Computed values

At the PET-OMat-S (machine-learned potential) level, InVCSn in P3m1 shows a V/N of 20 Å^3/atom.

At the EAM (force field) level, orthorhombic Al$_2$CuTi in Imm2, #44 (remark: doubtful: it relaxed to a cell whose proportions differ from the given one's by over 8%) shows a V/N of 16 Å^3/atom.

According to PBEsol, tetragonal HfO$_6$RuSr$_2$ in I4/m, #87 (uniaxial [100] strain of +1.6%) has a V/N of 13 Å^3/atom.

At the PBE level, B2 AlCo in Pm$\bar{3}$m, #221 (under 15 GPa) shows a V/N of 11 Å^3/atom.

At the r2SCAN level, tetragonal As$_2$Cd in I4$_1$22, #98 shows a V/N of 25 Å^3/atom.

At the PBEsol level, orthorhombic As$_2$Ba$_2$Ca in Cmc2$_1$, #36 shows a V/N of 35 Å^3/atom.

At the PET-MAD-S 1.6 (machine-learned potential) level, trigonal CHf$_2$N in P$\bar{3}$m1, #164 shows a V/N of 12 Å^3/atom.

According to PET-OMAD-S (machine-learned potential), SnGe in P3m1 (-1% biaxial strain in the (0001) plane) has a V/N of 28 Å^3/atom.

At the LDA level, trigonal AlGa$_2$N$_3$ in P3m1, #156 shows a V/N of 11 Å^3/atom.

At the MACE-MPA-0 (machine-learned potential) level, marcasite-type OsP$_2$ in Pnnm, #58 shows a V/N of 15 Å^3/atom. When it is measured, the volume is 14.64 Å³/atom (diffraction).

At the PBE level, monoclinic Al$_5$Ti in C2/m, #12 shows a V/N of 16 Å^3/atom.

According to MACE-MPA-0 (machine-learned potential), RbKTa2O6 in Amm2 has a V/N of 13 Å^3/atom.

At the PET-OMat-S (machine-learned potential) level, TaW7N8 in Fmm2 shows a V/N of 10 Å^3/atom.

At the revPBE level, tetragonal C$_2$TaTi in P4/mmm, #123 shows a V/N of 11 Å^3/atom.

According to LDA, cubic CdLi$_3$ in Fm$\bar{3}$m, #225 (uniaxial [111] strain of -0.75%) has a V/N of 16 Å^3/atom.

At the MACE-MPA-0+D3(BJ) (machine-learned potential) level, trigonal Ba$_2$CaO$_9$Ti$_3$ in P$\bar{3}$m1, #164 shows a V/N of 12 Å^3/atom.

According to PET-OMat-S (machine-learned potential), 21R-CSi (biaxially strained by +3.6% in the (0001) plane) has a V/N of 11 Å^3/atom. As measured, unstrained CSi (P3m1) has a volume of 10.33 Å³/atom (diffraction).

At the revPBE level, Heusler AlFe$_2$V shows a V/N of 12 Å^3/atom.

At the PBE level, hexagonal PbSe$_2$Ta in P$\bar{6}$m2, #187 shows a V/N of 25 Å^3/atom. When it is measured, the volume is 23.96 Å³/atom (diffraction).

At the PBE+D3(BJ) level, monoclinic ordered SnS$_{1.5}$Se$_{0.5}$ in P2$_1$/m, #11 shows a V/N of 23 Å^3/atom.

According to PBE, alpha-MnTe in P6$_3$/mmc, #194 (remark: not the ground state) has a V/N of 23 Å^3/atom. Experiment gives it a volume of 26.62 Å³/atom (diffraction).

According to PBE, rhombohedral AsBPTl in R3m, #160 (biaxially strained by -3% in the (11$\bar{2}$0) plane) has a V/N of 20 Å^3/atom.

According to PBE, tetragonal ordered SrHf$_{0.5}$Ti$_{0.5}$O$_3$ in I4/m, #87 (biaxially strained by +2.25% in the (001) plane) has a V/N of 13 Å^3/atom.

At the PBE level, rhombohedral B$_3$Ba$_3$CaF$_3$Mg$_2$O$_9$ in R3, #146 shows a V/N of 14 Å^3/atom.